Relaxed structures from a DFT study of Se on O's site in SrBi2Ta2O9 (Cmc21)

They can include metastable forms and reference structures, such as a clean host or a free molecule. Learned potentials proposed many of the starting structures, and made any amorphous part.

A periodic cell (Bi16O71SeSr8Ta16, charge +5, atomic moments summing to 0.8 μB), relaxed in r2SCAN with forces of up to 0.21 eV/Å left:
112
Lattice="0 0 -11.1166 0 11.1055 -5.5583 12.5713 -2.7764 0" pbc="T T T"
O 1.765 8.382 -15.377
O 10.64 8.38 -15.393
O 6.34 8.392 -15.174
O 4.04 7.208 -14.158
O 8.539 4.441 -14.121
Ta 10.366 4.133 -13.992
O 0.006 6.749 -13.99
Ta 2.218 6.907 -14
Bi 5.104 9.607 -13.664
Bi 5.066 4.033 -13.616
Bi 7.502 6.79 -13.589
Sr 0.016 9.162 -13.575
O 1.897 2.833 -12.701
O 10.679 8.308 -12.737
O 10.441 2.725 -12.645
O 2.162 5.503 -12.644
O 10.679 5.435 -12.542
O 1.921 8.21 -12.54
O 6.35 2.728 -12.39
O 6.24 5.502 -12.356
O 6.29 8.269 -12.394
Sr 0.01 1.815 -11.718
O 0.017 4.275 -11.252
O 8.564 6.723 -11.34
O 4.025 9.484 -11.266
O 8.545 1.088 -11.241
Ta 10.368 1.378 -11.214
O 4.03 3.837 -11.237
Ta 2.201 4.16 -11.212
Ta 10.419 6.916 -11.198
O 12.57 7.033 -11.213
Ta 2.18 9.69 -11.194
Sr 0.002 6.851 -11.145
Bi 7.441 -1.234 -10.957
Bi 5.136 1.582 -10.921
Bi 5.037 7.121 -10.878
Bi 7.538 4.347 -10.791
O 10.506 2.804 -9.865
O 2.085 5.584 -9.86
O 10.483 8.367 -9.893
O 10.778 -0.079 -9.818
O 1.91 0.046 -9.825
O 1.793 2.693 -9.821
O 10.771 5.603 -9.814
O 1.79 8.373 -9.812
Se 12.55 -2.664 -9.683
O 6.258 0.056 -9.614
O 6.331 2.862 -9.589
O 6.255 5.666 -9.6
O 6.307 8.393 -9.613
O 12.564 4.028 -8.481
Sr 0.001 4.243 -8.476
O 8.602 4.525 -8.517
O 3.961 7.325 -8.453
Sr -0.001 9.756 -8.521
Ta 2.369 1.478 -8.352
Ta 10.445 4.169 -8.444
Ta 2.127 6.955 -8.439
Ta 10.202 -1.293 -8.344
O 8.42 -1.143 -8.261
O 4.152 1.657 -8.295
Bi 5.062 9.57 -8.171
Bi 7.475 1.325 -8.059
Bi 7.487 6.844 -8.13
Bi 5.069 4.108 -8.005
O 1.927 -0.027 -7.167
O 10.949 -0.062 -7.111
O 1.618 2.706 -7.118
O 10.495 2.753 -7.102
O 2.048 5.531 -7.105
O 10.469 8.323 -7.051
O 10.863 5.58 -7.009
O 1.685 8.367 -7.005
O 6.234 -0.016 -6.828
O 6.339 2.773 -6.794
O 6.272 5.545 -6.819
O 6.32 8.341 -6.845
O 3.935 3.804 -5.869
O 8.635 0.991 -5.826
Ta 10.472 1.373 -5.663
O 12.569 1.578 -5.699
Ta 2.094 4.152 -5.668
O 8.489 6.683 -5.654
Ta 10.288 6.858 -5.706
O 4.072 9.455 -5.66
Ta 2.275 9.639 -5.701
Sr 0.003 1.318 -5.559
Sr -0.001 6.898 -5.617
O 12.563 7.39 -5.504
Bi 7.536 -1.188 -5.332
Bi 5.034 1.542 -5.288
Bi 7.512 4.288 -5.256
Bi 5.083 7.069 -5.262
O 2.082 0.03 -4.326
O 10.807 -0.001 -4.311
O 1.78 2.768 -4.321
O 10.476 2.782 -4.326
O 2.09 5.551 -4.326
O 10.806 5.608 -4.26
O 6.268 0.072 -4.056
O 6.321 2.83 -4.038
O 6.226 5.579 -4.03
O 8.536 -1.079 -3.008
O 4.043 1.669 -3.005
O 12.569 -1.543 -2.932
Ta 10.374 -1.371 -2.917
Ta 2.205 1.404 -2.915
Sr 0.004 4.224 -2.937
Bi 7.532 1.251 -2.55
O 10.683 0.051 -1.575
O 2.09 0.002 -1.485
O 6.247 -0.017 -1.287

A periodic cell (Bi36O161SeSr18Ta36), relaxed in r2SCAN:
252
Lattice="12.5713 8.3291 0 12.5713 -8.3291 0 0 0 -16.6749" pbc="T T T"
Bi 7.626 -1.248 -16.363
Bi 5.176 1.528 -16.427
Bi 20.06 1.559 -16.355
Bi 17.613 -1.227 -16.317
Bi 7.588 4.361 -16.33
Bi 17.615 4.368 -16.309
O 10.455 -2.7 -15.514
O 14.69 -2.707 -15.519
O 1.994 0.074 -15.52
O 22.931 0.074 -15.505
O 10.43 2.844 -15.517
O 14.674 2.85 -15.515
O 10.771 -5.514 -15.397
O 14.281 -5.512 -15.381
O 10.89 0.056 -15.412
O 14.278 0.05 -15.406
O 10.812 5.598 -15.415
O 14.256 5.604 -15.407
O 6.414 0.081 -15.207
O 6.375 2.906 -15.177
O 6.381 -2.72 -15.14
O 18.89 -2.649 -15.124
O 18.86 0.105 -15.133
O 18.811 2.86 -15.119
O 12.441 -7.198 -14.164
O 12.572 -1.624 -14.1
O 8.648 -0.977 -14.121
O 16.53 -1.021 -14.109
O 12.544 3.94 -14.095
O 16.514 4.549 -14.122
O 8.603 4.557 -14.097
Ta 14.348 -6.955 -14.029
Sr 12.508 -4.118 -14.018
Ta 10.494 -1.362 -14.013
Ta 14.682 -1.376 -14.019
Sr 12.582 1.41 -13.997
Ta 22.91 1.407 -14.002
O 21.076 1.728 -14.023
Ta 10.447 4.167 -14.009
Ta 14.673 4.186 -14.019
Sr 12.502 6.891 -13.996
Se 4.242 1.39 -13.718
Bi 17.601 1.234 -13.552
Bi 7.526 -4.322 -13.54
Bi 17.723 -4.271 -13.542
Bi 5.093 -1.523 -13.532
Bi 20.154 -1.505 -13.521
Bi 7.632 1.189 -13.524
O 14.658 -2.856 -12.744
O 10.457 -2.848 -12.747
O 1.781 -0.091 -12.723
O 23.024 -0.074 -12.735
O 10.437 2.69 -12.74
O 14.672 2.701 -12.748
O 10.85 -5.613 -12.63
O 14.143 -5.599 -12.633
O 14.272 -0.051 -12.627
O 10.897 -0.05 -12.62
O 10.832 5.495 -12.612
O 14.24 5.49 -12.619
O 18.884 -0.051 -12.351
O 6.343 -2.872 -12.299
O 18.89 -2.799 -12.297
O 6.399 -0.135 -12.323
O 18.804 2.718 -12.326
O 6.473 2.81 -12.263
O 3.924 -1.641 -11.46
O 16.503 -4.554 -11.352
O 21.16 -1.708 -11.35
O 8.615 -4.548 -11.341
Ta 14.662 -4.189 -11.254
O 12.539 -3.909 -11.282
O 8.651 0.975 -11.34
O 16.525 1.025 -11.34
O 12.566 1.649 -11.302
Ta 14.644 6.937 -11.254
Sr 12.517 -6.975 -11.16
Ta 10.465 -4.167 -11.229
Sr 12.582 -1.4 -11.21
Ta 23.021 -1.397 -11.214
Ta 10.493 1.381 -11.221
Ta 14.681 1.381 -11.239
Sr 12.552 4.173 -11.193
O 12.502 7.123 -11.212
Bi 17.628 -1.202 -10.756
Bi 5.097 1.602 -10.751
Bi 20.114 1.576 -10.773
Bi 7.568 4.35 -10.773
Bi 17.632 4.321 -10.766
Bi 7.592 -1.236 -10.737
O 10.417 -2.68 -9.965
O 14.682 -2.713 -9.968
O 2.093 0.075 -9.967
O 22.989 0.098 -9.959
O 10.432 2.858 -9.951
O 14.691 2.853 -9.959
O 14.258 -5.508 -9.857
O 14.271 0.053 -9.852
O 14.302 5.608 -9.854
O 10.85 -5.488 -9.832
O 10.888 0.058 -9.831
O 10.778 5.6 -9.819
O 6.294 -2.674 -9.555
O 18.887 0.103 -9.563
O 18.841 2.884 -9.577
O 18.841 -2.685 -9.544
O 6.318 0.082 -9.544
O 6.36 2.9 -9.521
O 16.525 -1.005 -8.567
O 3.953 1.766 -8.581
O 12.557 -7.183 -8.525
Ta 14.678 -6.927 -8.469
O 12.581 -1.642 -8.535
Ta 14.676 -1.38 -8.467
O 8.642 -0.986 -8.483
O 21.177 1.791 -8.541
O 12.573 3.943 -8.539
Ta 14.684 4.186 -8.458
O 16.529 4.552 -8.534
Ta 10.453 -6.922 -8.444
Sr 12.579 -4.162 -8.436
Ta 10.485 -1.371 -8.447
Sr 12.589 1.412 -8.427
Ta 10.449 4.175 -8.431
O 8.608 4.539 -8.415
Sr 12.568 6.941 -8.438
Bi 7.543 -4.34 -7.969
Bi 17.627 -4.326 -7.984
Bi 5.043 -1.553 -7.989
Bi 20.124 -1.575 -7.973
Bi 7.568 1.217 -7.983
Bi 17.598 1.2 -7.973
O 10.48 -2.859 -7.186
O 14.696 -2.848 -7.179
O 2.117 -0.069 -7.186
O 23.011 -0.082 -7.186
O 10.485 2.68 -7.178
O 14.688 2.706 -7.182
O 10.872 -5.606 -7.057
O 14.28 -5.603 -7.073
O 10.91 -0.056 -7.053
O 14.278 -0.052 -7.072
O 14.272 5.508 -7.066
O 10.895 5.497 -7.049
O 6.305 -2.851 -6.775
O 18.836 -2.86 -6.77
O 6.281 -0.08 -6.78
O 18.87 -0.099 -6.779
O 6.307 2.683 -6.777
O 18.835 2.69 -6.79
O 16.53 -4.556 -5.772
O 8.621 -4.534 -5.787
O 3.951 -1.763 -5.764
O 21.197 -1.78 -5.777
O 8.642 0.988 -5.759
O 16.528 1 -5.79
Sr 12.58 -6.942 -5.656
Ta 10.472 -4.171 -5.68
Ta 14.686 -4.179 -5.68
O 12.581 -3.931 -5.74
Sr 12.595 -1.407 -5.657
Ta 10.487 1.368 -5.672
Ta 14.678 1.379 -5.68
O 12.595 1.636 -5.737
Sr 12.584 4.156 -5.654
Ta 10.473 6.926 -5.68
Ta 14.672 6.935 -5.681
O 12.571 7.2 -5.748
Bi 7.553 -1.215 -5.231
Bi 17.6 -1.22 -5.201
Bi 5.043 1.562 -5.22
Bi 20.092 1.569 -5.199
Bi 7.552 4.34 -5.215
Bi 17.584 4.361 -5.204
O 10.463 -2.698 -4.405
O 14.709 -2.701 -4.401
O 2.108 0.083 -4.401
O 23.02 0.077 -4.402
O 10.47 2.851 -4.403
O 14.705 2.856 -4.401
O 10.866 -5.497 -4.292
O 14.286 -5.499 -4.282
O 10.908 0.053 -4.284
O 14.289 0.052 -4.285
O 10.882 5.609 -4.288
O 14.265 5.614 -4.289
O 6.3 -2.673 -4.009
O 18.838 -2.702 -4.004
O 6.29 0.086 -4.019
O 18.859 0.094 -4.005
O 6.313 2.859 -4.023
O 18.823 2.876 -4.008
O 12.56 -7.163 -2.965
O 12.586 -1.645 -2.985
O 8.647 -0.991 -3.009
O 16.528 -1.009 -2.975
O 3.96 1.752 -2.977
O 21.175 1.774 -3.008
O 12.582 3.934 -2.969
O 8.624 4.553 -3.008
O 16.518 4.579 -3.014
Ta 10.454 -6.92 -2.916
Ta 14.684 -6.925 -2.898
Sr 12.572 -4.164 -2.877
Ta 10.494 -1.37 -2.903
Ta 14.675 -1.375 -2.899
Sr 12.589 1.412 -2.881
Ta 10.471 4.187 -2.903
Ta 14.673 4.188 -2.899
Sr 12.567 6.964 -2.878
Bi 5.054 -1.534 -2.455
Bi 7.611 1.207 -2.482
Bi 7.526 -4.329 -2.435
Bi 17.644 -4.331 -2.448
Bi 20.122 -1.553 -2.419
Bi 17.578 1.21 -2.426
O 14.662 -2.854 -1.612
O 10.477 -2.834 -1.615
O 2.078 -0.074 -1.622
O 23.032 -0.046 -1.618
O 10.477 2.712 -1.626
O 14.701 2.706 -1.628
O 10.842 -5.584 -1.521
O 14.264 -5.606 -1.502
O 14.265 -0.051 -1.509
O 10.914 -0.05 -1.518
O 10.855 5.51 -1.517
O 14.27 5.509 -1.5
O 6.342 -0.092 -1.272
O 6.398 2.721 -1.275
O 6.294 -2.848 -1.244
O 18.837 -2.845 -1.224
O 18.879 -0.064 -1.219
O 18.819 2.699 -1.229
O 21.173 -1.726 -0.284
O 8.657 0.98 -0.287
Sr 12.51 -6.947 -0.166
O 16.527 -4.551 -0.234
O 8.593 -4.505 -0.247
O 3.95 -1.704 -0.185
O 16.521 1.008 -0.233
O 12.58 1.648 -0.191
O 12.525 7.179 -0.183
Ta 10.444 -4.173 -0.125
Ta 14.695 -4.183 -0.126
O 12.557 -3.96 -0.149
Sr 12.581 -1.418 -0.103
Ta 23.028 -1.385 -0.122
Ta 10.492 1.376 -0.131
Ta 14.674 1.38 -0.122
Sr 12.554 4.168 -0.101
Ta 14.672 6.934 -0.118

A periodic cell (Bi36O161SeSr18Ta36, charge +2), relaxed in r2SCAN:
252
Lattice="12.5713 8.3291 0 12.5713 -8.3291 0 0 0 -16.6749" pbc="T T T"
Bi 7.641 -1.286 -16.355
Bi 20.058 1.528 -16.359
Bi 17.569 -1.216 -16.279
Bi 17.639 4.312 -16.319
Bi 7.634 4.551 -16.325
O 10.434 -2.716 -15.493
O 14.685 -2.715 -15.513
O 1.942 0.065 -15.523
O 22.958 0.07 -15.502
O 10.448 2.846 -15.522
O 14.701 2.838 -15.507
O 10.814 -5.537 -15.389
O 14.293 -5.513 -15.389
O 10.904 0.048 -15.411
O 14.278 0.038 -15.403
O 10.877 5.589 -15.398
O 14.271 5.594 -15.416
O 6.331 0.004 -15.303
O 6.395 -2.772 -15.118
O 18.827 -2.73 -15.059
O 18.86 0.069 -15.113
O 18.811 2.828 -15.122
O 5.486 2.423 -14.811
O 12.476 -7.226 -14.063
Ta 14.344 -6.931 -14.052
O 12.569 -1.631 -14.084
O 16.53 -1.046 -14.111
O 8.64 -0.928 -14.138
O 12.578 3.935 -14.079
O 16.536 4.538 -14.109
O 8.624 4.572 -14.114
Sr 12.502 -4.108 -14.01
Ta 10.492 -1.357 -14.01
Ta 14.672 -1.378 -14.01
Sr 12.587 1.409 -13.998
Ta 22.901 1.403 -13.999
O 21.072 1.704 -14.043
Ta 10.468 4.171 -14.013
Ta 14.686 4.176 -14.016
Sr 12.546 6.878 -13.988
Se 4.34 1.388 -13.754
Bi 7.527 -4.344 -13.54
Bi 5.097 -1.615 -13.549
Bi 20.151 -1.481 -13.479
Bi 7.614 1.164 -13.456
Bi 17.605 1.234 -13.525
Bi 17.578 -4.113 -13.297
O 2.13 -0.02 -12.751
O 10.464 2.693 -12.752
O 14.682 -2.857 -12.739
O 10.438 -2.838 -12.731
O 22.998 -0.076 -12.741
O 14.678 2.709 -12.73
O 10.828 -5.606 -12.632
O 14.19 -5.588 -12.634
O 10.896 -0.05 -12.621
O 14.278 -0.048 -12.621
O 10.86 5.493 -12.611
O 14.287 5.519 -12.637
O 6.356 -2.893 -12.295
O 6.392 -0.172 -12.33
O 18.887 -0.041 -12.318
O 18.81 2.705 -12.328
O 18.881 -2.743 -12.235
O 6.405 2.853 -12.232
O 3.968 -1.735 -11.381
O 8.642 1.019 -11.433
O 8.602 -4.54 -11.309
O 16.501 -4.48 -11.271
O 12.547 -3.909 -11.303
O 21.197 -1.709 -11.341
O 16.532 1.03 -11.32
O 12.557 1.637 -11.293
O 12.58 7.197 -11.345
Sr 12.524 -6.947 -11.16
Ta 10.442 -4.168 -11.223
Ta 14.614 -4.17 -11.221
Ta 2.123 -1.388 -11.246
Sr 12.565 -1.387 -11.196
Ta 10.507 1.392 -11.225
Ta 14.69 1.377 -11.229
Sr 12.589 4.168 -11.217
Ta 10.485 6.931 -11.226
Bi 20.103 1.572 -10.752
Bi 17.609 4.327 -10.75
Bi 7.573 -1.265 -10.723
Bi 17.614 -1.191 -10.696
Bi 5.092 1.604 -10.669
Bi 7.583 4.345 -10.703
O 10.431 -2.69 -9.95
O 14.639 -2.694 -9.954
O 2.106 0.08 -9.962
O 23.057 0.087 -9.955
O 10.425 2.87 -9.964
O 14.687 2.858 -9.958
O 14.291 5.62 -9.858
O 10.862 -5.49 -9.835
O 14.254 -5.502 -9.846
O 10.835 0.062 -9.833
O 14.273 0.061 -9.841
O 10.874 5.614 -9.839
O 18.833 2.876 -9.551
O 6.298 -2.683 -9.548
O 18.845 -2.68 -9.513
O 6.324 0.09 -9.543
O 18.885 0.108 -9.53
O 6.371 2.894 -9.472
O 3.957 1.772 -8.582
O 12.578 -7.172 -8.508
Ta 14.673 -6.928 -8.452
O 12.565 -1.618 -8.522
O 8.619 -1.008 -8.467
O 16.517 -1.014 -8.543
O 21.186 1.771 -8.541
O 12.577 3.93 -8.536
Ta 14.679 4.187 -8.457
O 8.64 4.58 -8.484
O 16.526 4.56 -8.545
Ta 10.459 -6.925 -8.442
Sr 12.564 -4.153 -8.411
Ta 10.469 -1.375 -8.433
Ta 14.663 -1.374 -8.447
Sr 12.578 1.403 -8.425
Ta 10.484 4.183 -8.439
Sr 12.584 6.96 -8.429
Bi 7.55 -4.342 -7.978
Bi 5.031 -1.559 -7.973
Bi 7.573 1.212 -7.95
Bi 17.597 1.215 -7.955
Bi 17.618 -4.31 -7.947
Bi 20.133 -1.562 -7.947
O 10.473 -2.855 -7.166
O 14.673 -2.846 -7.169
O 2.13 -0.068 -7.176
O 23.025 -0.077 -7.176
O 10.468 2.696 -7.183
O 14.697 2.712 -7.177
O 10.871 -5.605 -7.059
O 14.29 -5.599 -7.063
O 10.892 -0.048 -7.055
O 14.269 -0.045 -7.063
O 10.902 5.504 -7.057
O 14.272 5.511 -7.067
O 6.305 -2.864 -6.784
O 18.845 -2.861 -6.752
O 6.272 -0.079 -6.766
O 18.867 -0.089 -6.755
O 18.836 2.697 -6.775
O 6.306 2.681 -6.745
O 8.615 -4.557 -5.777
O 16.531 -4.536 -5.763
O 3.958 -1.769 -5.767
O 21.203 -1.784 -5.769
O 8.636 0.994 -5.751
O 16.526 1.006 -5.767
Sr 12.573 -6.945 -5.652
Ta 10.463 -4.184 -5.668
Ta 14.683 -4.181 -5.668
O 12.573 -3.943 -5.72
Ta 2.109 -1.399 -5.672
Sr 12.577 -1.411 -5.654
Ta 10.49 1.373 -5.67
Ta 14.676 1.379 -5.679
O 12.584 1.641 -5.741
Ta 10.478 6.922 -5.676
O 12.577 7.195 -5.735
Sr 12.585 4.158 -5.648
Bi 7.575 -1.219 -5.242
Bi 17.601 -1.231 -5.207
Bi 5.066 1.554 -5.205
Bi 20.108 1.556 -5.197
Bi 7.549 4.318 -5.189
Bi 17.608 4.308 -5.24
O 10.445 -2.713 -4.388
O 14.697 -2.702 -4.395
O 2.114 0.075 -4.385
O 23.013 0.063 -4.39
O 10.475 2.85 -4.399
O 14.697 2.852 -4.392
O 10.852 -5.515 -4.284
O 14.287 -5.512 -4.273
O 10.893 0.051 -4.286
O 14.273 0.052 -4.286
O 10.882 5.597 -4.285
O 14.279 5.606 -4.284
O 6.323 -2.709 -4.033
O 18.86 -2.673 -4.008
O 6.302 0.067 -4.028
O 18.878 0.059 -3.977
O 6.327 2.837 -3.982
O 18.825 2.851 -4.006
O 12.568 -1.642 -2.986
O 8.644 -0.97 -3.007
O 16.521 -1.008 -2.975
O 21.163 1.766 -3.002
O 8.618 4.532 -3.003
O 16.531 4.565 -3.011
O 12.537 -7.194 -2.94
Ta 14.67 -6.929 -2.888
Sr 12.553 -4.163 -2.882
Ta 10.494 -1.376 -2.896
Ta 14.668 -1.366 -2.908
Sr 12.579 1.409 -2.879
Ta 23.016 1.391 -2.904
O 3.954 1.735 -2.883
O 12.595 3.937 -2.942
Ta 10.465 4.18 -2.9
Ta 14.68 4.173 -2.899
Sr 12.575 6.941 -2.888
Bi 5.055 -1.637 -2.537
Bi 20.078 -1.543 -2.491
Bi 7.624 1.185 -2.492
Bi 7.538 -4.372 -2.431
Bi 17.61 -4.392 -2.362
Bi 17.57 1.178 -2.418
O 10.455 -2.84 -1.599
O 14.626 -2.839 -1.615
O 2.059 -0.07 -1.602
O 22.942 -0.072 -1.598
O 10.473 2.698 -1.625
O 14.725 2.704 -1.614
O 10.832 -5.598 -1.515
O 14.224 -5.605 -1.504
O 10.915 -0.052 -1.516
O 14.261 -0.049 -1.513
O 10.841 5.499 -1.509
O 14.298 5.515 -1.496
O 6.346 -0.153 -1.323
O 6.285 -2.886 -1.249
O 18.877 -2.878 -1.231
O 18.87 -0.095 -1.212
O 6.297 2.577 -1.18
O 18.814 2.677 -1.212
O 16.492 -4.541 -0.326
O 8.659 0.938 -0.272
Sr 12.512 -6.953 -0.178
O 8.596 -4.552 -0.223
O 16.521 0.958 -0.217
O 12.593 1.64 -0.185
O 12.491 7.165 -0.2
Ta 10.444 -4.184 -0.115
Ta 14.677 -4.164 -0.148
O 12.543 -3.96 -0.143
O 21.18 -1.896 -0.117
O 3.974 -1.629 -0.148
Ta 2.126 -1.41 -0.119
Sr 12.578 -1.416 -0.106
Ta 10.483 1.369 -0.126
Ta 14.668 1.37 -0.118
Sr 12.575 4.152 -0.105
Ta 10.505 6.933 -0.11
Bi 5.042 1.181 -0.02

A periodic cell (Bi36O161SeSr18Ta36, charge +4), relaxed in r2SCAN:
252
Lattice="12.5713 8.3291 0 12.5713 -8.3291 0 0 0 -16.6749" pbc="T T T"
Bi 7.585 -1.296 -16.461
Bi 17.603 -1.164 -16.464
Bi 20.049 1.551 -16.369
Bi 17.612 4.329 -16.331
Bi 7.616 4.534 -16.332
O 10.423 -2.723 -15.505
O 14.682 -2.721 -15.519
O 2.249 0.103 -15.478
O 22.968 0.061 -15.496
O 10.448 2.845 -15.538
O 14.729 2.849 -15.521
O 10.802 -5.548 -15.392
O 14.411 -5.518 -15.376
O 10.87 0.043 -15.42
O 14.395 0.036 -15.388
O 6.327 0.067 -15.394
O 10.909 5.583 -15.412
O 14.303 5.613 -15.408
O 6.354 -2.732 -15.143
O 18.804 -2.683 -15.12
O 18.82 0.07 -15.148
O 5.303 2.664 -15.146
O 18.794 2.826 -15.114
O 8.631 4.602 -14.167
O 12.569 -7.233 -14.127
O 12.562 -1.619 -14.135
O 8.624 -0.974 -14.111
O 12.59 3.931 -14.095
O 16.545 4.539 -14.103
Ta 14.4 -6.945 -14.008
Sr 12.522 -4.13 -14.015
Ta 10.502 -1.379 -14.029
Ta 14.622 -1.375 -14.018
Sr 12.585 1.41 -14.022
Ta 22.891 1.405 -14.01
O 21.076 1.697 -14.022
Ta 10.468 4.165 -14.032
Ta 14.688 4.171 -14.018
Sr 12.55 6.864 -13.987
O 16.555 -1.369 -13.914
Se 4.686 1.747 -13.77
Bi 17.267 -3.556 -13.564
Bi 5.043 -1.638 -13.562
Bi 7.526 -4.328 -13.547
Bi 20.164 -1.484 -13.491
Bi 7.711 0.97 -13.539
Bi 17.637 1.251 -13.532
O 10.466 -2.852 -12.751
O 14.542 -2.885 -12.77
O 10.457 2.684 -12.778
O 23.027 -0.079 -12.748
O 2.167 -0.038 -12.741
O 5.851 2.496 -12.655
O 14.684 2.7 -12.739
O 10.861 -5.63 -12.645
O 14.22 -5.617 -12.607
O 10.897 -0.063 -12.648
O 14.281 -0.054 -12.627
O 10.869 5.487 -12.628
O 14.287 5.511 -12.633
O 6.376 -0.24 -12.397
O 18.807 2.689 -12.35
O 6.302 -2.925 -12.328
O 18.816 -2.761 -12.347
O 18.912 -0.03 -12.315
O 8.632 0.977 -11.468
O 8.601 -4.549 -11.378
O 16.488 -4.281 -11.384
O 3.966 -1.761 -11.376
O 21.195 -1.78 -11.359
O 12.516 -3.943 -11.276
O 16.528 1.032 -11.3
O 12.55 1.623 -11.318
O 12.578 7.201 -11.337
Sr 12.521 -6.939 -11.151
Ta 10.451 -4.174 -11.234
Ta 14.632 -4.158 -11.215
Ta 2.122 -1.4 -11.237
Sr 12.554 -1.401 -11.191
Ta 10.502 1.379 -11.248
Ta 14.682 1.38 -11.23
Sr 12.588 4.153 -11.231
Ta 10.498 6.926 -11.238
Bi 20.103 1.572 -10.771
Bi 17.584 4.313 -10.757
Bi 7.542 -1.286 -10.742
Bi 17.581 -1.157 -10.696
Bi 7.58 4.413 -10.653
Bi 4.936 1.506 -10.497
O 10.401 -2.7 -9.961
O 14.596 -2.675 -9.96
O 2.142 0.077 -9.961
O 23.028 0.073 -9.958
O 10.429 2.854 -9.994
O 14.661 2.861 -9.965
O 10.822 0.052 -9.854
O 10.89 5.613 -9.86
O 14.282 5.612 -9.85
O 10.822 -5.508 -9.839
O 14.311 -5.501 -9.843
O 14.257 0.064 -9.846
O 6.276 -2.698 -9.562
O 6.272 0.067 -9.558
O 6.28 2.888 -9.598
O 18.836 2.874 -9.568
O 18.856 -2.632 -9.532
O 18.879 0.121 -9.526
O 8.623 4.563 -8.665
O 16.507 -1.012 -8.562
O 12.591 -7.179 -8.546
O 12.54 -1.607 -8.524
Ta 14.649 -1.367 -8.452
O 8.596 -0.996 -8.495
O 3.955 1.738 -8.512
O 21.16 1.748 -8.507
O 12.539 3.924 -8.541
Ta 10.5 4.17 -8.465
Ta 14.679 4.182 -8.457
O 16.522 4.532 -8.53
Ta 14.618 -6.939 -8.43
Sr 12.554 -4.145 -8.431
Ta 10.453 -1.375 -8.447
Sr 12.562 1.39 -8.435
Ta 22.998 1.403 -8.447
Sr 12.564 6.947 -8.426
Bi 7.549 -4.341 -7.991
Bi 5.015 -1.579 -7.964
Bi 17.585 1.239 -7.969
Bi 17.598 -4.291 -7.931
Bi 20.121 -1.498 -7.948
Bi 7.602 1.186 -7.945
O 10.454 -2.859 -7.181
O 14.656 -2.849 -7.187
O 2.104 -0.08 -7.173
O 23.042 -0.076 -7.181
O 10.418 2.702 -7.204
O 14.667 2.704 -7.187
O 10.879 -5.612 -7.073
O 14.268 -5.605 -7.061
O 10.858 -0.044 -7.069
O 14.26 -0.044 -7.066
O 10.834 5.495 -7.074
O 14.258 5.499 -7.071
O 6.306 -2.872 -6.791
O 18.86 -2.856 -6.774
O 6.272 -0.087 -6.787
O 18.853 -0.079 -6.77
O 6.32 2.695 -6.797
O 18.834 2.699 -6.783
O 8.612 -4.569 -5.793
O 16.527 -4.514 -5.813
O 3.95 -1.778 -5.782
O 21.186 -1.743 -5.764
O 8.614 1.004 -5.799
O 16.521 1.018 -5.772
O 12.553 1.643 -5.755
Ta 10.461 -4.186 -5.679
Ta 14.67 -4.169 -5.676
O 12.569 -3.936 -5.729
Sr 12.558 -1.402 -5.667
Ta 10.481 1.381 -5.677
Ta 14.671 1.383 -5.681
Sr 12.57 4.163 -5.653
Ta 10.47 6.928 -5.675
Ta 14.671 6.923 -5.674
O 12.566 7.174 -5.749
Sr 12.558 -6.95 -5.64
Bi 7.577 -1.239 -5.254
Bi 5.081 1.546 -5.252
Bi 17.613 4.29 -5.26
Bi 17.597 -1.223 -5.208
Bi 20.129 1.56 -5.216
Bi 7.571 4.325 -5.219
O 10.43 -2.715 -4.401
O 14.697 -2.701 -4.402
O 2.106 0.062 -4.383
O 23.017 0.067 -4.394
O 10.449 2.863 -4.406
O 14.687 2.854 -4.399
O 10.846 -5.513 -4.29
O 14.295 -5.507 -4.286
O 10.855 0.062 -4.296
O 14.265 0.057 -4.296
O 10.875 5.603 -4.29
O 14.273 5.605 -4.287
O 6.327 -2.724 -4.051
O 6.308 0.076 -4.07
O 18.885 -2.668 -4.033
O 18.885 0.062 -3.995
O 6.35 2.838 -4.047
O 18.834 2.843 -4.017
O 12.545 -7.18 -2.957
O 12.548 -1.625 -3.022
O 8.636 -0.98 -3.02
O 16.52 -1.02 -2.973
O 21.167 1.758 -3.002
O 12.592 3.939 -2.966
O 8.628 4.557 -2.98
O 16.532 4.554 -3.013
Ta 14.673 -6.922 -2.902
Sr 12.553 -4.158 -2.895
Ta 10.492 -1.379 -2.907
Ta 14.662 -1.362 -2.913
Sr 12.573 1.407 -2.89
Ta 23.023 1.393 -2.904
O 3.958 1.753 -2.914
Ta 10.479 4.188 -2.899
Ta 14.668 4.189 -2.905
Sr 12.583 6.958 -2.884
Bi 5.031 -1.671 -2.57
Bi 7.643 1.189 -2.57
Bi 20.118 -1.55 -2.54
Bi 17.585 1.228 -2.477
Bi 7.56 -4.374 -2.446
Bi 17.615 -4.359 -2.433
O 10.47 -2.843 -1.603
O 14.55 -2.814 -1.617
O 22.99 -0.073 -1.595
O 2.072 -0.045 -1.587
O 10.51 2.707 -1.627
O 14.704 2.717 -1.619
O 10.839 -5.597 -1.519
O 14.228 -5.598 -1.514
O 10.917 -0.051 -1.527
O 14.258 -0.04 -1.522
O 10.896 5.518 -1.513
O 14.294 5.528 -1.502
O 6.365 -0.165 -1.398
O 6.296 -2.882 -1.262
O 18.89 -0.073 -1.252
O 6.29 2.583 -1.271
O 18.871 -2.824 -1.249
O 18.823 2.681 -1.236
O 16.491 -4.434 -0.441
O 8.655 0.95 -0.311
O 16.54 0.981 -0.287
Sr 12.531 -6.926 -0.175
O 8.593 -4.557 -0.233
Ta 14.678 -4.167 -0.156
O 3.986 -1.709 -0.239
Bi 5.025 1.184 -0.177
Ta 10.444 -4.188 -0.123
O 12.542 -3.989 -0.112
O 21.211 -1.915 -0.124
Ta 2.148 -1.392 -0.11
Sr 12.584 -1.419 -0.132
Ta 10.469 1.362 -0.141
Ta 14.684 1.388 -0.144
O 12.618 1.607 -0.145
Sr 12.593 4.142 -0.106
Ta 10.519 6.927 -0.106
O 12.555 7.216 -0.123
